Compound	Space group	Case	Method	Remark	Result	measured
Na3Sb	Pmm2	-	DFT (PBE)	doubtful	near-Fermi-level density of states (DOS, window half-width ≈ 0.2 eV) 0.228 states/eV per atom; average electron speed at the Fermi level 6.581 10⁵ m/s	-
CdHfNSb	P3m1	-	WC	doubtful: the gap is so narrow that the bands may be crossed or inverted	calculated electronic band gap 0.1 eV	-
HfZrTi2O8	Pm	-	DFT (PBEsol)	-	volume per atom 19 Å^3/atom	-
MnFeCo4Ni2	P3m1	under biaxial strain of -2% in the (0001) plane	DFT (LDA)	-	net magnetization 0.9 μB per atom	-
NiHg4	Im-3m	under 6 GPa pressure	DFT (r2SCAN)	doubtful	near-Fermi-level density of states (DOS, window half-width ≈ 0.2 eV) 0.242 states/eV per atom	-
GaAl2P3	I-4m2	-	rSCAN	-	volume per atom 21 Å^3/atom	-
MgScSe2I	I-4m2	[001]–[100] shear strain: +2.25%	PBEsol+SOC	-	calculated electronic band gap 1.6 eV	-
Al4PAs3	Cm	-	SevenNet-l3i5 (machine-learned potential)	-	shear modulus (VRH average) 32.98 GPa; Young's modulus (Voigt–Reuss–Hill average) 85.74 GPa; ν_VRH 0.300; hardness (Vickers, empirical estimate) 4.980 GPa; longitudinal wave speed cL in a polycrystal 5.894 km/s; transverse acoustic velocity vT in polycrystalline form 3.151 km/s	-
ZrMo2O8	-	sheet, +1% biaxial strain in its plane	DFT (PBE)	-	conduction-band effective mass 0.66 m_e	-
Ba2TaSnO6	P4/mmm	-	DFT (PBEsol)	-	formation energy from the elements -2.6 eV/atom	-
ScB5N6	P3m1	keeping the AlB5N6 lattice	PBE+D3(BJ)	doubtful: the average over energy may be far from the value at the Fermi level itself, and can even change the other way	near-Fermi-level density of states (DOS, window half-width ≈ 0.4 eV) 0.103 states/eV per atom	-
SnGeS3Se	Ima2	under biaxial strain of +3% in the (001) plane	DFT (PBE)	-	E_strained − E_unstrained 10.40 meV atom⁻¹; half-trace of the in-plane stress tensor (compression negative) 2.221 GPa	-
Ca3VO4	Pm-3m	-	DFT (r2SCAN)	-	direction-averaged hole mass mh (harmonic mean) 3.942 m_e; maximum spin magnetic moment on a single atom 2.336 μ_B	-
NbAl5	P-3m1	-	DFT (PBEsol)	doubtful: the k-mesh, or the interpolation on it, may be too coarse	length of lattice vector a 2.922 Å; length of lattice vector c 26.95 Å	-
Sc2BiAlO6	R3	-	SevenNet-l3i5 (machine-learned potential)	-	volume per atom 12 Å^3/atom	-
matlockite-type BaFCl	P4/nmm	-	DFT (PBE)	-	volume per atom 24 Å^3/atom	volume 23.25 Å³/atom (diffraction)
B5P3As2	R3m	+3% strain applied along the [0001] axis	DFT (PBEsol)	-	length of lattice vector a 3.262 Å; length of lattice vector c 41.27 Å; crystallographic density Dx 3.889 g/cm3; average nearest-neighbor distance ⟨dNN⟩ 1.999 Å; minimum first-shell coordination distance d_min of P 1.984 Å; d_max from P to its first coordination shell 2.006 Å	-
GeSi3	R3m	under biaxial strain of -2.4% in the (0001) plane	DFT (PBEsol)	doubtful: the gap is so narrow that the bands may be crossed or inverted	calculated electronic band gap 0.1 eV	-
InCu3O2	P2	+3.6% biaxial strain in (001), no Poisson relaxation	B3LYP	-	calculated Eg^dir 1.326 eV	-
AgFeNiAl	F-43m	-	PET-OMat-S (machine-learned potential)	-	formation energy from the elements 0.0 eV/atom	-
W6Co2Ni4B	Fd-3m	-	DFT (PBE)	-	maximum spin magnetic moment on a single atom 0.480 μ_B	-
AlN	F-43m	at 3 GPa	MEAM (force field)	-	volume per atom 10 Å^3/atom	AlN (P63mc) at ambient pressure: volume 10.43 Å³/atom (diffraction)
PbMgSeTe	R3m	-	DFT (PBEsol)	-	conduction-band effective mass 0.22 m_e	-
HfGeO4	Pmmn	-	AM05	-	conduction-band effective mass 0.27 m_e	-